Computed values

W2Si (Fddd)
functional: PBEsol+DMFT at 600 K with a fixed double counting
magnetic ions' share of the states at the poorer edge of the gap by DMFT, taken as 0 if there is no gap or a wide band sets it: 0.00 %

AlSI (P21/c)
functional: diffusion Monte Carlo on cohesion (with LDA's fixed nodes, against r²SCAN)
correction by diffusion Monte Carlo to the cohesive energy: 0.04 eV per atom

manganese distannide (MnSn2) (I4/mcm), (101) surface
functional: r²SCAN
work function: 4.2 eV

LaCu4Ga (Cmmm)
functional: r²SCAN
density: 7.95 g/cm³
energy above competing phases: 8 meV/atom
cohesive energy: 4.00 eV/atom
states at Fermi level: 0.48 per eV per atom

HfNi4As2 (211) surface (P42/mnm), no spin
functional: r²SCAN
work function: 4.6 eV

antifluorite dilithium sulfide (331) surface (Fm-3m)
functional: r²SCAN
surface energy: 0.5 J/m2

Ca(OH)Cl (P63mc)
functional: r²SCAN
net magnetic moment: 0.0 μB/atom

perovskite KVF3 (Pm-3m)
functional: r²SCAN+U
bulk modulus: 75 GPa

PrFeO3 perovskite
functional: r²SCAN+U
remark: 4f moments left out
net magnetic moment: 0.0 μB/atom

NdMgAsO (P4/nmm)
functional: r²SCAN+rVV10
bulk modulus: 74 GPa

LaCo2Ge2 (I4/mmm)
functional: r²SCAN
computed band gap: 0.0 eV

RbNaPbO3 (100) surface (P21/m)
functional: r²SCAN+rVV10
surface energy: 0.6 J/m2

PrCoGe2 (Cmcm)
functional: r²SCAN+rVV10
remark: 4f moments left out
net magnetic moment: 0.0 μB/atom

Mg3MoN4 (I-42m)
functional: r²SCAN
net magnetic moment: 0.0 μB/atom

bcc selenium(VI) fluoride
functional: r²SCAN+rVV10
net magnetic moment: 0.0 μB/atom

α-MoSi2 (I4/mmm)
functional: r²SCAN
shear modulus: 196 GPa
Young's modulus: 454 GPa
experimental value: shear modulus 166.5 GPa (tetragonal, about 96% dense, 6.041 g/cc), Young's modulus 440 GPa (at room temperature)

ordered Hf0.75Ti0.25N (R-3m)
functional: PBEsol
volume: 11 Å³/atom

Cd2ZnS3 (Cmc21)
functional: r²SCAN
volume: 23 Å³/atom

zinc-blende InSb (F-43m)
functional: r²SCAN
shear modulus: 22.5 GPa
Young's modulus: 58 GPa
experimental value: shear modulus 22.1 GPa (isotropic average of measured elastic constants), Young's modulus 61.9 GPa (zincblende, isotropic polycrystal average)

C6H7O2N3 (P212121)
functional: r²SCAN+D4
bulk modulus: 18 GPa

Ti5Pb3 (Cmcm)
functional: r²SCAN
net magnetic moment: 0.0 μB/atom

Sr2Rh5B4 (133) surface (Fmmm)
functional: r²SCAN
surface energy: 1.6 J/m2

BaB6 (Pm-3m)
functional: r²SCAN
shear modulus: 139 GPa
Young's modulus: 319 GPa
experimental value: Young's modulus 385 GPa (CaB6 type)

Ta8CN7 (Fm-3m)
functional: r²SCAN
bulk modulus: 343 GPa

olivine LiCaAsO4
functional: r²SCAN
computed band gap: 4.7 eV

Fe4Ir (R-3m)
functional: r²SCAN
largest atomic moment: 2.97 μB
magnetisation: 2.26 T
size of the spin polarisation at Fermi level: 21 %
lead of parallel spins over the best other order: 119 meV per magnetic atom

Cs2Te2 (Pbam)
functional: r²SCAN, harmonic
lowest optical phonon at Γ (negative if imaginary) by r2SCAN: 26 cm⁻¹
highest phonon at Γ without the LO shift by r2SCAN: 173 cm⁻¹
lowest phonon among the waves that double the cell (negative if imaginary) by r2SCAN: 18 cm⁻¹
most imaginary phonon (negative, or 0 if there is none) by r2SCAN: 0 cm⁻¹
top of the phonon spectrum by r2SCAN: 173 cm⁻¹
mean phonon frequency by r2SCAN: 64 cm⁻¹

Y3VO6 (R-3)
functional: HSE06
remark: the magnetic order is undecided
net magnetic moment: 0.2 μB/atom

Mn3Fe (Pmmm), (001) surface
functional: r²SCAN
surface energy: 1.7 J/m2

NiSnSb (Pmn21)
functional: r²SCAN
formation energy: -0.1 eV/atom

LiMgH3 (10-17) surface (R3c)
functional: r²SCAN
surface energy: 0.7 J/m2

W2Co21B6 (Fm-3m)
functional: r²SCAN
formation energy: -0.1 eV/atom